DFT results

K₃BiO₃ in P2₁3, (111) biaxial strain, ε = -2.25%
functional: DFT (PBEsol)
unit-cell edge length a: 8.277 angstrom
density ρ: 4.389 g cm⁻³
⟨d_NN⟩: 2.318 angstrom
shortest O–neighbor distance in the first coordination shell: 2.060 angstrom
maximum distance from O to its first-shell neighbors: 2.068 angstrom
out-of-plane strain normal to (111): 1.963 %

ordered CuScS₁.₅Se₀.₅ in C2, pressurized to 1.5 GPa
functional: DFT (PBEsol)
unit-cell edge length a: 12.42 angstrom
b-axis lattice constant: 5.479 angstrom
c lattice constant: 5.287 angstrom
density ρ: 3.950 g cm⁻³
⟨d_NN⟩: 2.323 angstrom
shortest Sc–neighbor distance in the first coordination shell: 2.424 angstrom

RuRhCo2 in P3m1
functional: DFT (PBEsol)
unit-cell edge length a: 2.616 angstrom
c lattice constant: 8.131 angstrom
density ρ: 11.09 g cm⁻³
⟨d_NN⟩: 2.474 angstrom

ordered W₀.₅Mo₀.₅SSe in P6̄m2, (0001) biaxial strain, ε = -1%
functional: PBE+D3(BJ)
unit-cell edge length a: 3.179 angstrom
c lattice constant: 12.50 angstrom
density ρ: 7.619 g cm⁻³
⟨d_NN⟩: 2.461 angstrom
shortest S–neighbor distance in the first coordination shell: 2.413 angstrom
maximum distance from S to its first-shell neighbors: 2.413 angstrom

ordered W₀.₂₅Mo₀.₇₅STe in Pm
functional: rev-vdW-DF2
unit-cell edge length a: 5.763 angstrom
b-axis lattice constant: 3.345 angstrom
c lattice constant: 13.57 angstrom
density ρ: 7.047 g cm⁻³
⟨d_NN⟩: 2.520 angstrom
lattice parameter β (conventional cell): 90.07 degrees

ordered W₀.₇₅Mo₀.₂₅ in P2/m
functional: DFT (PBE)
unit-cell edge length a: 2.760 angstrom
b-axis lattice constant: 4.483 angstrom
c lattice constant: 5.264 angstrom
density ρ: 16.77 g cm⁻³
⟨d_NN⟩: 2.747 angstrom
lattice parameter β (conventional cell): 100.1 degrees

MnIrGa₂ in P4/mmm
functional: DFT (PBEsol)
unit-cell edge length a: 2.874 angstrom
c lattice constant: 6.479 angstrom
density ρ: 11.99 g cm⁻³
⟨d_NN⟩: 2.595 angstrom
shortest Ir–neighbor distance in the first coordination shell: 2.607 angstrom
maximum distance from Ir to its first-shell neighbors: 3.240 angstrom

Nb₃Te₄ in P6₃/m, (0001) biaxial strain, ε = +1.5%
functional: DFT (PBE)
unit-cell edge length a: 10.95 angstrom
c lattice constant: 3.597 angstrom
density ρ: 7.013 g cm⁻³
⟨d_NN⟩: 2.803 angstrom
shortest Te–neighbor distance in the first coordination shell: 2.784 angstrom
maximum distance from Te to its first-shell neighbors: 3.032 angstrom
lab value: unstrained Nb3Te4 (P63/m): a = 10.671, c = 3.647 Å (diffraction)

TiAl2 in Cmmm
functional: DFT (PBEsol)
unit-cell edge length a: 3.902 angstrom
b-axis lattice constant: 12.05 angstrom
c lattice constant: 3.971 angstrom
density ρ: 3.621 g cm⁻³
⟨d_NN⟩: 2.711 angstrom
shortest Ti–neighbor distance in the first coordination shell: 2.712 angstrom
lab value: a = 3.959, b = 12.094 Å (diffraction, on the paper's own axes); TiAl2 (I41/amd): density = 3.512 g/cm³ (X-ray density)

GaAl₂BAs₄ in Cm, pressurized to 3 GPa
functional: DFT (PBE)
remark: doubtful
unit-cell edge length a: 27.02 angstrom

HfTa2Nb2C5 in P1, Cm order
functional: DFT (PBEsol)
unit-cell edge length a: 4.473 angstrom
b-axis lattice constant: 5.479 angstrom
c lattice constant: 5.479 angstrom
density ρ: 11.67 g cm⁻³
⟨d_NN⟩: 2.221 angstrom

MoP in P6̄m2, (0001) biaxial strain, ε = -1.5%
functional: DFT (PBE)
unit-cell edge length a: 3.194 angstrom
c lattice constant: 3.223 angstrom
density ρ: 7.403 g cm⁻³
⟨d_NN⟩: 2.449 angstrom
shortest Mo–neighbor distance in the first coordination shell: 2.449 angstrom
maximum distance from Mo to its first-shell neighbors: 2.449 angstrom
lab value: unstrained MoP (P-6m2): density = 7.2 g/cm³ (X-ray); unstrained MoP (hexagonal, P-6m2): a = 3.222, c = 3.191 Å

TeMoO₆ in P4/mbm, pressurized to 5 GPa
functional: r2SCAN meta-GGA
unit-cell edge length a: 5.144 angstrom
c lattice constant: 7.505 angstrom
density ρ: 5.344 g cm⁻³
⟨d_NN⟩: 1.882 angstrom
shortest Te–neighbor distance in the first coordination shell: 1.876 angstrom
maximum distance from Te to its first-shell neighbors: 1.890 angstrom

ScYAl2O6 in P-3m1
functional: DFT (PBEsol)
unit-cell edge length a: 3.330 angstrom
c lattice constant: 11.45 angstrom
density ρ: 4.285 g cm⁻³
⟨d_NN⟩: 1.922 angstrom
shortest O–neighbor distance in the first coordination shell: 1.833 angstrom
maximum distance from O to its first-shell neighbors: 1.923 angstrom

TaSF₂ in P4/mmm, (001) biaxial strain, ε = -1%
functional: DFT (PBEsol)
unit-cell edge length a: 4.010 angstrom
c lattice constant: 4.671 angstrom
density ρ: 5.550 g cm⁻³
⟨d_NN⟩: 2.088 angstrom
shortest S–neighbor distance in the first coordination shell: 2.336 angstrom
maximum distance from S to its first-shell neighbors: 2.336 angstrom

ordered LaW₀.₅Mo₀.₅N₃ in Pmm2, pressurized to 5 GPa
functional: DFT (PBE)
unit-cell edge length a: 3.928 angstrom
b-axis lattice constant: 7.857 angstrom
c lattice constant: 4.197 angstrom
density ρ: 8.225 g cm⁻³
⟨d_NN⟩: 2.032 angstrom
shortest Mo–neighbor distance in the first coordination shell: 1.783 angstrom